DFT results

Task: estimate the r2SCAN result for K2CuTaSe4 (space group Fddd).
Answer: net magnetization 0.00 μB per atom

Task: estimate the r2SCAN+rVV10 result for monoclinic PdI2Br (space group C2, monoclinic).
Answer: volumetric mass density 5.96 g/cc, energy relative to the most stable decomposition products 24 meV atom⁻¹ and atomization energy per atom 2.45 eV atom⁻¹

Q: What does r2SCAN give for rhombohedral Pt3CuB (space group R-3c, rhombohedral)?
A: The net magnetization is 0.00 μB per atom.

Task: estimate the HSE06 result for monoclinic LiFeS2 (space group Cm, monoclinic).
Answer: calculated band-gap energy 2.03 eV

Task: estimate the r2SCAN result for hexagonal V2SiC (space group P63/mmc, hexagonal).
Answer: formation energy from the elements -0.59 eV atom⁻¹

Task: estimate the r2SCAN+rVV10 result for AgCrS2 (space group R3m).
Answer: max. atomic moment 2.74 μ_B, magnetisation μ0M 0.00 T and E(lowest non-FM order) − E(FM) -4 meV per magnetic atom
As measured, it has an ordered moment of 2.66 μB (for Cr, at 1.5 K, by neutron diffraction, on a powder).

Q: What does r2SCAN give for tetragonal NiVO3 (space group I4mm, tetragonal)?
A: The net magnetization is 0.00 μB per atom.

Task: estimate the r2SCAN result for tetragonal Ba3OsON4 (space group I4/mcm, tetragonal).
Answer: formation energy from the elements -1.17 eV atom⁻¹

Q: What does r2SCAN give for monoclinic Na2CuF4 (space group P21/c, monoclinic)?
A: The calculated band-gap energy is 1.72 eV.

Q: What does r2SCAN give for monoclinic Ca4Ni2RuC5 (space group C2/m, monoclinic)?
A: The formation energy from the elements is -0.20 eV atom⁻¹.

Q: What does PBE give for RbFe2F6 (space group Imma)?
A: The volumetric mass density is 3.52 g/cc, the energy relative to the most stable decomposition products is -38 meV atom⁻¹, the atomization energy per atom is 4.27 eV atom⁻¹ and the density of states at the Fermi level is 0.90 per eV per atom.

Q: What does PBE give for orthorhombic GdBO3 (space group Pnma, orthorhombic)?
A: The V/N is 11.4 Å^3/atom.
As measured, GdBO3 (P63/mmc) has a volume of 12.60 Å³/atom (diffraction).

Task: estimate the HSE06 result for rhombohedral Cs2SrGe4 (space group R3, rhombohedral).
Answer: net magnetization 0.00 μB per atom

Task: estimate the PBE result for cubic TmCuSn (space group F-43m, cubic) (remark: 4f moments left out).
Answer: net magnetization 0.00 μB per atom

Q: What does r2SCAN+U give for monoclinic VMo3O6 (space group Pc, monoclinic)?
A: The net magnetization is 0.10 μB per atom.

Q: What does r2SCAN give for Ta5Al3C (space group P63/mcm)?
A: The net magnetization is 0.00 μB per atom.